VRu2Be [Fm-3m]; r²SCAN; bulk modulus K 260 GPa
cubic ordered FrI0.25Br0.75 [No. 229]; r2SCAN+rVV10; volumetric mass density 6.05 g/cm3; ΔE vs. competing phases 15 meV per atom
tetragonal K3U4O12 [No. 99], pH: 7; a Pourbaix diagram (r2SCAN+U, with tabulated energies of ions and oxides); aqueous decomposition free energy ΔG_pbx at 1.23 V and pH 7 0.18 eV/atom; proportion of atoms other than O and H forming aqueous or gaseous species at 1.23 V and pH 7 43 %
ZrH3 [Pm-3n]; GGA-PBEsol; mean atomic volume 7.0 Å3/atom
CsCd3ScS5 [R3m]; r²SCAN; formation energy -1.25 eV/atom
CuSnF6 [P-1], element: Li; r²SCAN; mean binding energy of lithium atoms occupying interstitial voids 2.90 eV/atom; mean lithium intercalation potential 2.90 V; ΔV/V_0 on Li insertion 11.3 %; number of Li atoms inserted per formula unit 1; E_hull of the Li-filled phase (that phase excluded from the hull) 117 meV per atom
triclinic S2O3Cl4 [No. 2]; HSE; computed minimum vertical gap between the valence and conduction bands 3.93 eV
trigonal Hf3Zr5N [No. 156]; r²SCAN; formation energy -0.46 eV/atom
rhombohedral LaCuTc2O6 [No. 155]; r2SCAN+rVV10; volumetric mass density 7.11 g/cm3; ΔE vs. competing phases 119 meV per atom; cohesive energy (E_coh) 5.87 eV/atom
orthorhombic NaAgAs [No. 63]; r²SCAN; mean atomic volume 21.5 Å3/atom
monoclinic LiCo2O4 [No. 10]; r2SCANh; formation energy -1.48 eV/atom
Mn2(CO3)(SeO3) [P21/m]; r2SCAN+U; maximum local magnetic moment 4.28 Bohr magnetons; saturation magnetisation μ_0M_s 0.00 T; min(E_non-FM) − E_FM -18 meV per magnetic atom
orthorhombic CsNaFeO3 [No. 63]; r2SCAN+U; maximum local magnetic moment 3.14 Bohr magnetons; saturation magnetisation μ_0M_s 0.00 T; min(E_non-FM) − E_FM -70 meV per magnetic atom
CdTe; PBEsol's harmonic phonons, and in part a learned potential's expansion of a structure that it relaxed and DFT didn't; zero-point renormalization of the band gap -32 meV; band gap renormalization at 300 K relative to the static lattice -83 meV; dE_g/dT near 300 K -0.225 meV/K
orthorhombic Mg2TeI2 [No. 72]; r²SCAN; formation energy -1.08 eV/atom
rhombohedral Cu2Se [No. 166]; r2SCAN+rVV10; net magnetic moment μ 0.00 μB/atom
cubic Rb2CoPdF6 [No. 225], transition: Curie; r2SCAN+U fit to orders, Monte Carlo; Curie temperature from energy mapping 359 K
α-LaB3O6; HSE; computed VBM–CBM gap 7.46 eV
hexagonal Ta2Ir2B5 [No. 187], no spin; GGA-PBE; mean atomic volume 10.8 Å3/atom
triclinic SbAsTeSe2 [No. 1]; r2SCAN+D4; formation energy -0.10 eV/atom
monoclinic NaLaCoWO6 [No. 4]; r2SCAN+U; computed VBM–CBM gap 2.84 eV
tetragonal Ba2CuSnO5 [No. 123]; r2SCAN+rVV10; maximum local magnetic moment 0.58 Bohr magnetons; saturation magnetisation μ_0M_s 0.00 T; min(E_non-FM) − E_FM -73 meV per magnetic atom
MnFePt2 [P4/mmm]; GGA-PBE; net magnetic moment μ 0.89 μB/atom
TlPb2ScS4 [Cmmm]; r2SCAN+rVV10; bulk modulus K 61 GPa
hexagonal Ba3Al2Si3 [No. 189]; r²SCAN; formation energy -0.40 eV/atom
tetragonal Fe2Pt2Al [No. 139]; r²SCAN; mean atomic volume 13.7 Å3/atom
hexagonal Hf6OsGa2 [No. 189]; r²SCAN; bulk modulus K 129 GPa
LiNiB [P6222]; r²SCAN; net magnetic moment μ 0.00 μB/atom
tetragonal BaHAt [No. 129]; G0W0 with spin-orbit coupling; computed VBM–CBM gap 3.83 eV
monoclinic Ba2Pb2BiO8 [No. 12]; r²SCAN; volumetric mass density 7.22 g/cm3; ΔE vs. competing phases 62 meV per atom; cohesive energy (E_coh) 4.35 eV/atom; total density of states (TDOS) at E_F 0.26 per eV per atom
hexagonal WI3 [No. 193]; r2SCAN+U+rVV10; computed minimum vertical gap between the valence and conduction bands 2.86 eV
trigonal La2U3O12 [No. 164]; the learned potential PET-OMATPES, at its own relaxed structure and not DFT's; V_0 (MLIP-relaxed structure) 13.64 Å3/atom; formation energy ΔE_f with structures relaxed and evaluated by a machine-learned interatomic potential -3.449 eV/atom; energy relative to competing phases from a machine-learning potential at its own optimized geometries 42 meV per atom